Calculated properties

At the GGA-PBEsol level, a sheet of PdPtBr4 shows an enthalpy of formation of -0.39 eV atom⁻¹.
At the GGA-PBE level, a sheet of In2Sb2Te3Se3 (remark: doubtful) shows a VBM depth below vacuum of 5.18 eV.
At the HSE06@PBE level, a (010) slab of SnGe4Se2Te3 (Cm) (4.1 Å slab) shows an electron affinity χ of 3.74 eV.
At the revPBE+D3(BJ) level, the (100) surface of SnCuO2 (P4/nmm) (3.8 Å film) shows an electronic DOS in a window of about ±0.2 eV centered on the Fermi energy of 0.215 states/eV per atom.
At the SevenNet-0 (machine-learned potential) level, Co2Cr3FeO8 (R-3m) (remark: not the ground state) shows a polycrystalline transverse sound velocity of 2.998 km s⁻¹ and a Debye temperature from elastic constants of 453.1 K.
At the GGA-PBE level, the (111) surface of Cu2O (Pn-3m) (10.0 Å film) shows an electron affinity χ of 4.36 eV. Experiment gives Cu2O (cuprite, Pn-3m) an electron affinity of 3.1 eV (300 K, approximate).
At the revPBE level, a thin film exposing the (100) face of Pt3Au2Cu (around 9 Å in thickness, indices relative to the ordered structure's axes, outermost Au exchanged for Ni) (remark: doubtful) shows an electronic DOS in a window of about ±0.2 eV centered on the Fermi energy of 1.106 states/eV per atom.
At the GGA-PBEsol level, Se_As in zinc-blende boron arsenide (1 out of 16) shows a lattice parameter a of 4.777 Å, a ⟨d_NN⟩ (dopant site, 4-fold coordination) of 2.107 Å and an atomic volume change ΔΩ/Ω_0 of 0.132 %.
At the GGA-PBE level, a (11-20) slab of CuPt-ordered InGaP2 (8.1 Å slab) shows a VBM depth below vacuum of 5.31 eV.
At the GGA-PBE level, In2Te3 (indium(III) telluride) (Imm2) shows a cell volume per atom of 38.1 Å^3/atom. Experiment gives In2Te3 (F-43m) a volume of 35.18 Å³/atom (diffraction).
According to revPBE, CaZnCu4 (Cmmm) has an electronic DOS in a window of about ±0.4 eV centered on the Fermi energy of 0.412 states/eV per atom.
According to PET-MAD-S 1.6 (machine-learned potential), the (11-20) surface of InBNSb (R3m) (3.6 Å film) has a surface energy of 0.45 J m⁻².